DFT results

ScNi6C2S2 (space group #6) | PET-OMat-S (machine-learned potential) | G_VRH 35.70 GPa | isotropic Young's modulus in the Voigt–Reuss–Hill (VRH) scheme 92.95 GPa | highest Γ-point phonon frequency of the simulation cell 755.0 cm^-1
Ta2NbSi6 (space group #21) | PBEsol (remark: doubtful: it includes the strain energy of another functional's geometry) | E_f -0.6 eV/atom
KNbF6 (space group #132), Mo incorporated on the Nb sublattice, 1/4 substitution | HSE06@PBE | calculated largest E_g near the Fermi energy 4.286 eV | calculated HOMO-LUMO gap 2.216 eV | total magnetization of the cell 1 Bohr magnetons | largest atomic spin magnetic moment 0.819 Bohr magnetons
monoclinic LiYO2 (space group P21/c), (010) surface, 12.2 Å film | PBE | electron affinity 1.5 eV
α-Ga2O3 (space group R-3c), (0001) surface, 9.0 Å film | LDA | electron affinity 4.4 eV [expt.: Ga2O3 (β): electron affinity = 4 eV (bulk)]
WAu7 (space group #229) | PET-OMat-S (machine-learned potential) | V/N 18 Å³/atom
MoWReS5Se, two-dimensional crystal | LDA (remark: doubtful: it includes the strain energy of another functional's geometry) | ΔE_mix vs. isostructural 2D Mo2ReS5Se and 2D W2ReS5Se 4.408 meV/atom
ZnI2 (space group #137), two-dimensional crystal, layer count 1 | r²SCAN+D3(BJ) | average nearest-neighbor distance 2.625 Å | vertical distance between the top and bottom atoms 3.222 Å | a 4.144 Å
η-carbide-type Zr4Pd2O, N incorporated on the O sublattice, 1/4 substitution | RPBE | average DOS within approximately ±0.4 eV of the Fermi level 0.951 states/eV per atom
α-PbO2-type SnO2 (space group Pbcn), (001) surface, 10.6 Å film | MACE-MPA-0 (machine-learned potential) | surface energy γ 1.4 J m⁻²
CoNiSi2, (110) surface slab, approximately 9 Å in thickness, {110}-oriented in the parent tetragonal frame, iron in place of the outermost cobalt | r2SCAN | magnetic moment per atom 0.3 Bohr magnetons per atom
rutile GeO2 (space group P42/mnm) | HSE06@PBE | calculated bandgap energy 2.9 eV [expt.: band gap = 4.68 eV (rutile)]
TiReSi (space group P-62m), (10-10) surface, 19.7 Å film | SevenNet-0 (machine-learned potential) | surface energy γ 1.9 J m⁻²
ScBi3Sb4Se4Te8, two-dimensional crystal | MACE-MPA-0 (machine-learned potential) | ΔE_mix vs. isostructural 2D BiSbSeTe2 and 2D ScSbSeTe2 -7.394 meV/atom
ordered Ga0.25In0.75As (space group #160), Sb incorporated on the As sublattice (site 3 of 4), 1/16 substitution | PBE | a 4.322 Å | lattice parameter c 42.34 Å | mean distance between the dopant and its 4 nearest neighbours 2.736 Å | change in cell volume per atom 1.343 %
HfZrO4, (001) film, about 8 Å thick ({101} on the underlying tetragonal axes), with Se for the outermost O | PBEsol | average nearest-neighbor distance 2.192 Å | vertical distance between the top and bottom atoms 8.163 Å | distance from a substituted site to the nearest host atom in the film 2.713 Å
Cd2ZnS3 (space group P3m1), (11-20) surface, 6.1 Å film | PBEsol | calculated smallest direct gap 1.872 eV
B2CTe (space group #156), two-dimensional crystal, layer count 1 | rev-vdW-DF2 | average nearest-neighbor distance 1.800 Å | vertical distance between the top and bottom atoms 3.160 Å | a 3.045 Å
CdHg3Sb4S8Cl4 (space group #6) | PET-OMat-S+D3(BJ) (machine-learned potential) | V/N 23 Å³/atom
CrFeCoSi(1 1 0) surface (space group #216), film thickness 4.0 Å | PBE | surface energy γ 2.3 J m⁻²
C (space group #166), two-dimensional crystal, 2-layer-thick film | r²SCAN+rVV10 (remark: doubtful) | workfunction 4.3 eV [expt.: C (graphene, P63/mmc): work function = 4.6 eV (monolayer)]
Mn3Fe4 (space group #166) | MEAM (force field) | G_VRH 74.43 GPa | isotropic Young's modulus in the Voigt–Reuss–Hill (VRH) scheme 191.6 GPa | elastic modulus C11 267.8 GPa | elastic modulus C12 95.31 GPa | elastic modulus C13 84.27 GPa | elastic modulus C33 288.0 GPa
YAlN2 (space group R3m), (11-20) surface, 6.8 Å film | PBEsol | ionisation energy 3.6 eV
TlIn (space group R-3m) | PBE | a 3.442 Å | lattice parameter c 16.88 Å | ρ_calc 9.180 g/cc | average nearest-neighbor distance 3.442 Å | shortest interatomic distance 3.442 Å